Formula  Symmetry  System  lab value  Method  Remark  Result
In2Al3As5 (010)  Cm, No. 8  4.1 Å film  -  HSE06  -  calculated bandgap 2.5 eV
Ca2GaAl  Cmcm  Zn substituting for Al, 1 in 8  -  rev-vdW-DF2  -  DOS within ~0.4 eV of EF 0.597 states/eV per atom
YAg2Al2  Cmme, No. 67  cadmium substituting for aluminum (5-fold site), 1 in 12  -  PBEsol  -  DOS within ~0.4 eV of EF 0.519 states/eV per atom
C40 VSi2 (11-20)  -  5.3 Å film  -  PET-OMat-S (machine-learned potential)  -  γ_surf 2.1 J m⁻²
CdHgZn3Te5 (11-20)  R3m, No. 160  8.8 Å film  -  PBEsol  -  ionization potential (IP) 5.2 eV
Y6MnSn2  P-62m  -  -  PBEsol  -  E_f -0.4 eV atom⁻¹
Zr3NbBi  C2/m, No. 12  -  -  r²SCAN  -  atomic volume 23 Å^3/atom
Ga2Te5  I4/m, No. 87  -  a = 7.913, c = 6.848 Å (X-ray diffraction), density 5.85 g/cm³ (tetragonal, single crystal, directly measured density)  HSE06  -  a-axis lattice constant 8.084 Å; c-axis lattice parameter 6.916 Å; D_calc 5.713 g cm⁻³; average distance from each atom to its closest neighbor 2.700 Å; min. internuclear distance 2.648 Å
Al5P2Sb3  Imm2  (100) surface, 8.3 Å film  -  MACE-MPA-0 (machine-learned potential)  -  γ_surf 0.5 J m⁻²
BaCuP2O7  P-1  -  -  r²SCAN  -  highest spin magnetic moment among all atomic sites 0.732 μB
BaNi2Si  -  (100) film, about 10 Å thick, with La for the outermost Ba  -  optPBE-vdW  -  calculated bandgap 0.0 eV
TiVRuSn  F-43m, No. 216  -  -  HSE12s  doubtful  calculated bandgap 0.6 eV
NbCoAl (100)  Pnma, No. 62  9.0 Å film  -  MACE-MPA-0 (machine-learned potential)  -  γ_surf 2.2 J m⁻²
SnGe3C2  P3m1, No. 156  neutral missing germanium atom (site 1 of 3), 24-atom cell  -  r²SCAN  doubtful: the result may have an error that comes from the set-up or the analysis  average outward displacement of the defect's nearest neighbors 0.212 Å
Y5SiSe4 (100)  I4/m, No. 87  9.0 Å film  -  PBEsol  -  γ_surf 1.0 J m⁻²
TiRu5Si4  P4/mmm  (101) surface, 8.6 Å film  -  r²SCAN+D3(BJ)-ATM  -  DOS within ~0.2 eV of EF 0.438 states/eV per atom